Computed values

CdTe by BLYP+D3(BJ)+SOC => calculated band gap 0.4 eV [expt.: band gap 1.47 eV (zinc blende, 298 K)]
Tl$_2$ZnGeSe$_4$ (I-42m) by HSE06@PBE => calculated band gap 0.7 eV
HfTiSi4 (Amm2), (010) surface, 3.6 Å film by vdW-DF-C09 => calculated band gap 0.0 eV
YIn$_3$, slab model of the (111) surface, thickness: approx. 11 Å by DFT (PBEsol) => calculated band gap 0.0 eV
In5P3Sb2 (R3m), (11-20) surface, 4.3 Å film by r²SCAN+D4 => calculated band gap 1.7 eV
Au$_2$O$_3$(010) surface (Fdd2), 6.4 Å thin film by DFT (PBE) => calculated band gap 0.2 eV
Cd$_2$SSe(11-20) surface (R3m), 6.3 Å thin film by DFT (PBEsol) => calculated band gap 1.6 eV
AlBN$_2$(010) surface (Cm), 4.0 Å thin film by HSE06@PBE => calculated band gap 2.5 eV
cubic BaSnO$_3$ by HSEsol => calculated band gap 2.4 eV [expt.: band gap 3.0 eV (perovskite, approximate)]
orthorhombic MgGeN$_2$(100) surface, 11.0 Å thin film by DFT (PBEsol) => calculated band gap 1.4 eV [expt.: MgGeN2 (Pna21): band gap 4.28 eV (film, optical transmittance)]
MnP-type NiSi (Pnma), (001) surface, 11.0 Å film by DFT-LDA => calculated band gap 0.0 eV [expt.: bulk NiSi (Pnma): band gap 0 eV (a metal, no gap)]
ZrSSe (P-3m1), sheet, 4 layers by PBE0@PBE => calculated band gap 2.1 eV [expt.: ZrSSe (P-3m1): band gap 1.46 eV (single crystal, n-type, approximate)]
V$_3$GeN(110) surface (Cmcm), 5.7 Å thin film by r2SCAN meta-GGA => calculated band gap 0.0 eV
MnCu$_5$(001) surface (P2/m), 6.3 Å thin film by DFT (PBE) => calculated band gap 0.0 eV
FeCo, slab model of the (110) surface, thickness of about 10 Å, with substitution of the outermost Co by Ru by r2SCAN meta-GGA => calculated band gap 0.0 eV
LiOH (P4/nmm), free-standing 2D crystal, number of layers: 5 by r²SCAN+D3(BJ) => calculated band gap 4.6 eV
GaAlPSb (R3m) by PBEsol+D3(BJ) => calculated band gap 0.2 eV
SbVN$_2$Cl$_2$ (R3m), free-standing 2D crystal, number of layers: 2 by vdW-DF-C09 => calculated band gap 0.0 eV
KSbS$_2$(001) surface (C2/c), 8.9 Å thin film by DFT (PBEsol) => calculated band gap 1.1 eV [expt.: bulk KSbS2 (C2/c): band gap 1.67 eV (polycrystal, 300 K, database entry flagged as not calculated)]
InGaTe$_2$(11-20) surface (R-3m), 8.5 Å thin film by DFT (PBE) => calculated band gap 0.0 eV
CaAl2Si2-type BaCd$_2$As$_2$(10-11) surface, 13.9 Å thin film by HSE06@PBE => calculated band gap 0.9 eV [expt.: bulk BaCd2As2 (P-3m1): band gap 0.73 eV (powder, photoluminescence)]
Sc$_8$AlInN$_{10}$ (P-1) by r2SCAN meta-GGA => calculated band gap 0.9 eV
Sb$_4$S$_3$Te$_3$(010) surface (C2/m), 8.2 Å thin film by DFT (PBEsol) => calculated band gap 0.8 eV
SnGeO$_4$(001) surface (P2$_1$/c), 7.6 Å thin film by HSE06@PBE => calculated band gap 2.6 eV